First-principles data

- Sn₂Ge₃Pb₃ [P3m1, no. 156]: rVV10 (remark: doubtful: it includes the strain energy of another functional's geometry) formation energy 0.26 eV per atom
- InGaO3 [R-3], +2.4% biaxial strain in the (0001) plane: HSE06@PBE calculated smallest direct gap 3.102 eV [experiment: unstrained InGaO3 (β-Ga2O3 type, C2/m): band gap = 3.3 eV (approximate)]
- Sr₂TiNbO₆ [P4/mmm, no. 123]: r2SCAN density 5.424 g/cm³, mean distance to the nearest neighbour 2.135 Å, lattice constant a 3.982 Å, lattice constant c 7.956 Å, mean distance from the Ti site to its 6 nearest neighbours 1.986 Å
- Ga2O3 [R3m], on the lattice of Al2O3: SCAN calculated band gap 3.82 eV [experiment: unstrained Ga2O3 (monoclinic, C2/m): band gap = 4.9 eV]
- pyrophanite (MnTiO3) [R-3]: SevenNet-0 (machine-learned potential) volume 11.2 Å³ per atom [experiment: volume = 10.89 Å³/atom (diffraction)]
- Co₇Fe₃ [P3m1, no. 156]: PBE formation energy 0.06 eV per atom
- HfSSe [P3m1, no. 156], (0001)-plane biaxial strain: +3%: rev-vdW-DF2 (remark: without LO-TO splitting) highest zone-center phonon frequency 276 cm⁻¹
- Si₂As₂O [Cmc2₁, no. 36], (100)-plane biaxial strain: -1.5%: PET-OMat-S (machine-learned potential) volume 20.4 Å³ per atom
- ZrSn₂GeSi₂N₈ [Pm, no. 6], -3% uniaxial strain parallel to [001]: PBE energy relative to the unstrained cell 3.657 meV/atom, uniaxial stress, positive in tension -2.438 GPa
- SnSi2O6 [C222]: LDA (remark: doubtful) formation energy -2.51 eV per atom
- MnGaSe₂I [P2/m, no. 10]: PBE largest spin moment on one atom 4.408 μB
- NbWS2Se2 [P-6m2], at 1 GPa: r2SCAN calculated band gap 0.00 eV
- GeSb₂S₂Te₂, 2D sheet: HSE06@PBE calculated smallest direct gap 1.496 eV
- ordered Hg₀.₂Mg₀.₈Te [I-4, no. 82]: PET-OMat-S (machine-learned potential) (remark: without LO-TO splitting) highest zone-center phonon frequency 253 cm⁻¹
- Ta₂NbAl₆ [C222, no. 21]: PET-OMat-S (machine-learned potential) formation energy -0.11 eV per atom
- Ag₂CuAl [Pmm2, no. 25]: r2SCAN formation energy -0.02 eV per atom
- KSrCO3F [P-6m2], +3% biaxial strain in the (11-20) plane: PET-MAD-S 1.6 (machine-learned potential) volume 16.7 Å³ per atom [experiment: unstrained KSrCO3F (P-6m2): volume = 16.07 Å³/atom (293 K, diffraction)]
- LuSbO₄ [P2₁2₁2, no. 18]: PBE bulk modulus 150 GPa
- KTlAl₂F₈ [Cmmm, no. 65], (001)-plane biaxial strain: +1%: revPBE calculated band gap 5.31 eV
- Fe2PtCo [Pmmm]: PBEsol density of states within about 0.2 eV of the Fermi level 1.075 states/eV per atom, mean Fermi velocity 2.948 10⁵ m/s, spin polarisation near the Fermi level -53.30 %, largest spin moment on one atom 2.659 μB
- ZrPt2Se6 [P-3m1], -2.4% biaxial strain in the (0001) plane: GFN1-xTB (tight binding) (remark: doubtful: it relaxed to a cell whose proportions differ from the given one's by over 8%) volume 19.8 Å³ per atom
- HfVO₄ [Pmc2₁, no. 26], +1% uniaxial strain parallel to [001]: PBEsol net magnetic moment 0.16 μB per atom
- SnGeSSe, 2D sheet, in-plane εxx = εyy = +2%: HSEsol calculated band gap 1.49 eV
- CuPt-type In₀.₅Ga₀.₅As, (0001)-plane biaxial strain: -0.5%: PET-OMAD-S (machine-learned potential) (remark: without LO-TO splitting) highest zone-center phonon frequency 241 cm⁻¹
- witherite (BaCO3) [Pnma]: PBEsol lowest optical phonon at the zone centre (negative if imaginary) 73.47 cm⁻¹, mean electronic relative permittivity 2.892, long-wavelength refractive index (mean over directions) 1.701 [experiment: refractive index = 1.62 (aragonite type, average over the principal directions)]
- AsI₃ [R-3, no. 148]: PBE+D3 formation energy -0.50 eV per atom [experiment: formation enthalpy = -58 kJ/mol (298 K)]
- L11 PtCu [R-3m], +2% uniaxial strain along [0001]: PET-OMat-S (machine-learned potential) energy relative to the unstrained cell 3.808 meV/atom, uniaxial stress, positive in tension 4.414 GPa
- TaNb₂AsO₁₀ [Pm, no. 6], at 16 GPa: r2SCAN lattice constant a 3.788 Å, lattice constant b 3.662 Å, lattice constant c 12.43 Å, density 5.796 g/cm³, mean distance to the nearest neighbour 1.811 Å, shortest distance from Ta to its first shell of neighbours 1.853 Å
- CoZnTe₂ [P-4m2, no. 115], (001)-plane biaxial strain: -1.5%: PBEsol+U largest spin moment on one atom 2.267 μB
- Nb₃Co₂₀C₆ [Fm-3m, no. 225]: PBE largest spin moment on one atom 1.000 μB
- orthorhombic perovskite KNbO₃, Pm before optimization: MACE-MPA-0 (machine-learned potential) energy relative to the Pm-3m structure -12.54 meV/atom
- Al₃As₂Sb [Imm2, no. 44], (001)-plane biaxial strain: +2%: r2SCAN+D3(BJ) calculated smallest direct gap 1.419 eV